DFT results

r2SCAN run on Ni2In-type SrF2 in P63/mmc finished: heat of formation = -4.10 eV per atom [measured: SrF2 (Fm-3m): formation enthalpy = -1215 kJ/mol (298 K)]
AFQMC on cohesion (against r2SCAN+rVV10) run on BeGeLi2O4 in #82 finished: auxiliary-field quantum Monte Carlo correction to the cohesive energy = -0.06 eV per atom
r2SCAN run on AlB2-type B2Ta in #191, (11-22) facet finished: vacuum work function = 4.29 eV [measured: B2Ta (P6/mmm): work function = 4.09 eV (298 K)]
r2SCAN run on Zr2Cr3Si5 in P-4m2 finished: largest atomic magnetic moment = 2.42 μB, Js = 0.00 T, magnitude of the spin polarization at the Fermi level = 0.00 %, min(E_non-FM) − EFM = -51 meV per magnetic atom
r2SCAN+rVV10 run on FeSe3Sn in #11 finished: largest atomic magnetic moment = 3.22 μB, Js = 0.00 T, magnitude of the spin polarization at the Fermi level = 0.00 %, min(E_non-FM) − EFM = -130 meV per magnetic atom
diffusion Monte Carlo on cohesion (with LDA's fixed nodes, against r2SCAN) run on Be4CCaN2 in #166 finished: cohesive energy correction ΔE_coh from diffusion quantum Monte Carlo = -0.25 eV per atom
r2SCAN run on AlAsBeNi2 in #156 finished: average volume per atom = 12.3 Å^3/atom
r2SCAN+rVV10 run on CoRu2S6 in #193 finished: heat of formation = -0.35 eV per atom
r2SCAN run on C2Nb7 in #12 finished: average volume per atom = 15.6 Å^3/atom
r2SCANh run on O5PV in #63 finished: net magnetic moment μ = 0.00 Bohr magnetons per atom
r2SCAN run on BiCaCd2GeNa in #11 finished: compression modulus = 43 GPa
r2SCAN run on Al3NbO6 in #1 finished: heat of formation = -3.07 eV per atom
r2SCAN run on O5SrZr2 in #70 finished: heat of formation = -3.63 eV per atom
PBEsol run on Ti2In in P63/mmc finished: compression modulus = 116 GPa
r2SCAN run on IrRuTi3 in #107 finished: theoretical density = 9.72 g cm⁻³, E_coh = 6.27 eV per atom, density of states at the Fermi level = 0.357 per eV per atom
r2SCAN run on MgSc2NbO5N in P1 finished: heat of formation = -3.02 eV per atom
r2SCAN+U run on Cu4FeLu8Mn3O20 in #6 finished: average volume per atom = 13.1 Å^3/atom
r2SCAN run on B2Ga3Nb in #5 finished: heat of formation = -0.32 eV per atom
r2SCAN run on CaAl4As4S in P3m1 finished: calculated minimum direct band gap = 2.45 eV
r2SCAN+rVV10 run on Te7Ti3 in #11 finished: theoretical density = 6.18 g cm⁻³, E_compound − E_competing phases = 21 meV atom⁻¹, E_coh = 3.95 eV per atom, density of states at the Fermi level = 0.43 per eV per atom
r2SCAN run on Fe4NiPt2 in #139, (107) facet finished: vacuum work function = 4.72 eV
r2SCAN+rVV10 run on Cr2NbN2 in P-3 finished: modulus of rigidity = 105 GPa, elastic modulus = 259 GPa
r2SCAN run on Ag3VO4 in C2/c finished: theoretical density = 6.29 g cm⁻³, E_compound − E_competing phases = -47 meV atom⁻¹
r2SCAN run on Al2BaGe in #59 finished: net magnetic moment μ = 0.00 Bohr magnetons per atom
PBEsol run on GeMn3Si2Ti3 in #189 finished: theoretical density = 6.23 g cm⁻³, E_compound − E_competing phases = 55 meV atom⁻¹, density of states at the Fermi level = 0.33 per eV per atom
r2SCAN run on AlFeTi in #63 finished: theoretical density = 5.04 g cm⁻³, E_coh = 4.66 eV per atom, density of states at the Fermi level = 0.621 per eV per atom
r2SCAN run on β-Br2Sr in #225 finished: average volume per atom = 33.8 Å^3/atom [measured: Br2Sr (P4/n): volume = 32.22 Å³/atom (diffraction)]
r2SCAN run on Li2O3Ta in #11 finished: net magnetic moment μ = 0.00 Bohr magnetons per atom
r2SCAN run on GeIn2O6Sr in #43 finished: average volume per atom = 13.6 Å^3/atom
r2SCAN run on B4MnNb2SiV5 in #108 finished: modulus of rigidity = 186 GPa, elastic modulus = 448 GPa
r2SCAN run on CuO3Zr in #4 finished: heat of formation = -2.50 eV per atom
r2SCAN run on Ir2O5Sr in #51 finished: heat of formation = -1.46 eV per atom